DFT results

1. CaF2-type platinum dialuminide: MACE-MPA-0 (machine-learned potential) V/N 17 Å3/atom [experimental value: volume = 17.20 Å³/atom (diffraction)]
2. Ta4Mo3Ir (space group No. 47), +2.4% biaxial strain in the (001) plane: r²SCAN+SOC V/N 17 Å3/atom
3. alpha-Hg2MoO4 (space group C2/c): PBEsol V/N 16 Å3/atom
4. Ru7Co (space group No. 225), +0.8% biaxial strain in the (001) plane: r²SCAN V/N 13 Å3/atom
5. elemental antimony (space group No. 229): HSE06 V/N 26 Å3/atom [experimental value: Sb (R-3m): volume = 30.21 Å³/atom (299 K, diffraction)]
6. Nb3Mn5Co3Al (space group No. 156): HSE06 V/N 12 Å3/atom
7. InAlWO6 (space group No. 163), -2.4% biaxial strain in the (11-20) plane: r²SCAN V/N 11 Å3/atom
8. Mn2FeAl3 (space group No. 123), +1% biaxial strain in the (001) plane: PET-OMat-S (machine-learned potential) V/N 13 Å3/atom
9. Li6Pb4TaNbN8 (space group C2): PET-MAD-S 1.6 (machine-learned potential) V/N 15 Å3/atom
10. TiV2SSe5 (space group P3m1): r²SCAN+rVV10 V/N 21 Å3/atom
11. KBrF2 (space group R-3m): r²SCAN V/N 24 Å3/atom
12. MgScAlTe4 (space group No. 82), +1% uniaxial strain along [110]: HSE06 V/N 35 Å3/atom
13. VReFe4 (space group F-43m), +2% biaxial strain in the (001) plane: PBEsol V/N 12 Å3/atom
14. CoPdZrSi2 (space group No. 22), I-4m2 order: PBEsol V/N 14 Å3/atom
15. wurtzite zinc polonide, +2% biaxial strain in the (0001) plane: PET-MAD-S 1.6 (machine-learned potential) V/N 33 Å3/atom [experimental value: unstrained ZnPo (F-43m): volume = 31.39 Å³/atom (diffraction)]
16. MoReIrGe (space group No. 216): r²SCAN V/N 15 Å3/atom